A15 Fe (Pm-3n), -1.2% biaxial strain in the (001) plane by r2SCAN => density of states within about 0.2 eV of the Fermi energy 0.748 states/eV per atom, spin polarisation near the Fermi level -65.92 %, maximum site-projected spin moment 2.803 μB, E(ε) − E(0) 4.334 meV atom⁻¹, average in-plane stress (tensile positive) -5.113 GPa [measured: unstrained Fe (γ, Fm-3m): ordered moment = 0.7 μB (for Fe, neutron diffraction)]
CoCN2 (P63/mmc), -3% biaxial strain in the (0001) plane, other dimensions held by optB86b-vdW => density of states within about 0.2 eV of the Fermi energy 0.337 states/eV per atom, E(ε) − E(0) 17.70 meV atom⁻¹, average in-plane stress (tensile positive) -11.05 GPa
CuAuYMg (F-43m) by r2SCAN => density of states within about 0.2 eV of the Fermi energy 0.596 states/eV per atom, average electron speed at the Fermi level 6.122 10⁵ m/s, direction-averaged Drude plasma frequency 5.880 eV, direction-averaged resistivity scaling figure of merit (ρ0λ) 9.988 10⁻¹⁶ Ω m²
Sc2Y2O (P4/mmm) by AM05 => density of states within about 0.2 eV of the Fermi energy 1.095 states/eV per atom
MoSi2 (P4/mmm), on the lattice of MoAl2 by PBEsol => density of states within about 0.2 eV of the Fermi energy 0.617 states/eV per atom, direction-averaged Drude plasma frequency 7.275 eV, Drude ħω_p (ab-plane component) 7.439 eV, c-axis unscreened plasma energy 6.936 eV, direction-averaged resistivity scaling figure of merit (ρ0λ) 7.478 10⁻¹⁶ Ω m², ρ0λ within the basal plane 7.252 10⁻¹⁶ Ω m²
TaRhAgCu (F-43m), on the lattice of TaRhCoCu by OFR2 => density of states within about 0.2 eV of the Fermi energy 0.825 states/eV per atom, average electron speed at the Fermi level 2.865 10⁵ m/s
Ge4C (R3m), +3% biaxial strain in the (0001) plane by HSE06 => density of states within about 0.2 eV of the Fermi energy 0.068 states/eV per atom, E(ε) − E(0) 19.89 meV atom⁻¹, average in-plane stress (tensile positive) 5.461 GPa
rocksalt ZrC, -1% uniaxial strain along [111] by r2SCAN => density of states within about 0.2 eV of the Fermi energy 0.132 states/eV per atom, E(ε) − E(0) 1.651 meV atom⁻¹, uniaxial stress (tension positive) -4.047 GPa
GaIn2As2Sb (P3m1), +1.6% uniaxial strain along [0001] by HSE06 => density of states within about 0.2 eV of the Fermi energy 0.037 states/eV per atom
α-Ti, +1.2% biaxial strain in the (10-10) plane by PBEsol => density of states within about 0.2 eV of the Fermi energy 1.159 states/eV per atom, average electron speed at the Fermi level 2.649 10⁵ m/s, E(ε) − E(0) 3.238 meV atom⁻¹, average in-plane stress (tensile positive) 2.342 GPa
CaF2-type NiSi2, -2.25% biaxial strain in the (110) plane, other dimensions held by r2SCAN => density of states within about 0.2 eV of the Fermi energy 0.262 states/eV per atom, average electron speed at the Fermi level 6.358 10⁵ m/s, direction-averaged Drude plasma frequency 5.318 eV, direction-averaged resistivity scaling figure of merit (ρ0λ) 13.99 10⁻¹⁶ Ω m², E(ε) − E(0) 17.13 meV atom⁻¹, average in-plane stress (tensile positive) -9.845 GPa [measured: unstrained NiSi2 (Fm-3m): plasma energy = 4.6 eV (Drude fit to optical constants)]
Sn2Ag2LaSr (P-3m1) by PBEsol => density of states within about 0.2 eV of the Fermi energy 0.463 states/eV per atom, Hill-averaged shear modulus GH 29.81 GPa, Hill Young's modulus EH 74.73 GPa, c11 117.6 GPa, c12 29.57 GPa, c13 35.23 GPa
AlNiAgHf (P63mc), on the lattice of HfPdNiAl by r2SCAN+SOC => density of states within about 0.2 eV of the Fermi energy 0.557 states/eV per atom
PtCu2Ni (P4/mmm) by r2SCAN+rVV10 => density of states within about 0.2 eV of the Fermi energy 1.072 states/eV per atom, average electron speed at the Fermi level 3.083 10⁵ m/s
TaWTiC3 (P3m1) by HISS => density of states within about 0.2 eV of the Fermi energy 0.248 states/eV per atom
Al2Sc6CN (Fm-3m), +2.4% uniaxial strain along [111], other dimensions held by HSE06 => density of states within about 0.2 eV of the Fermi energy 0.268 states/eV per atom
SrCuIn2Ge (I4mm) by PBEsol => density of states within about 0.2 eV of the Fermi energy 0.260 states/eV per atom, Hill-averaged shear modulus GH 34.55 GPa, Hill Young's modulus EH 86.91 GPa, c11 93.37 GPa, c12 42.04 GPa, c13 38.33 GPa
NiCoB2 (Amm2) by PBEsol+SOC => density of states within about 0.2 eV of the Fermi energy 0.516 states/eV per atom
4H-Cu by PBEsol => density of states within about 0.2 eV of the Fermi energy 0.307 states/eV per atom, Hill-averaged shear modulus GH 57.09 GPa, Hill Young's modulus EH 153.7 GPa, structural energy difference ΔE relative to the fcc phase 3.00 meV atom⁻¹, Poisson's ratio νH in the Hill approximation 0.346, polycrystalline longitudinal sound velocity 5.103 km/s [measured: Cu (Fm-3m): shear modulus = 44 GPa (approximate), Young's modulus = 124 GPa (bulk), longitudinal speed of sound = 4560 m/s, or 4.56 km/s; Cu (fcc, Fm-3m): Poisson's ratio = 0.34 (293 K)]
Pt2Ir3Gd (P6/mmm) by TM => density of states within about 0.2 eV of the Fermi energy 0.795 states/eV per atom, spin polarisation near the Fermi level 1.10 %, maximum site-projected spin moment 6.766 μB
RuLaSi3 (I4mm) by r2SCAN => density of states within about 0.2 eV of the Fermi energy 0.355 states/eV per atom
PtAuTiMg (F-43m) by PBEsol => density of states within about 0.2 eV of the Fermi energy 0.756 states/eV per atom, average electron speed at the Fermi level 4.119 10⁵ m/s, Hill-averaged shear modulus GH 42.59 GPa, Hill Young's modulus EH 116.8 GPa, direction-averaged Drude plasma frequency 4.792 eV, direction-averaged resistivity scaling figure of merit (ρ0λ) 9.697 10⁻¹⁶ Ω m²
NiRhW2 (Pmm2) by HISS => density of states within about 0.2 eV of the Fermi energy 0.465 states/eV per atom, average electron speed at the Fermi level 5.933 10⁵ m/s
Al2AgZr (P4/mmm) by SCAN => density of states within about 0.2 eV of the Fermi energy 0.373 states/eV per atom, average electron speed at the Fermi level 6.064 10⁵ m/s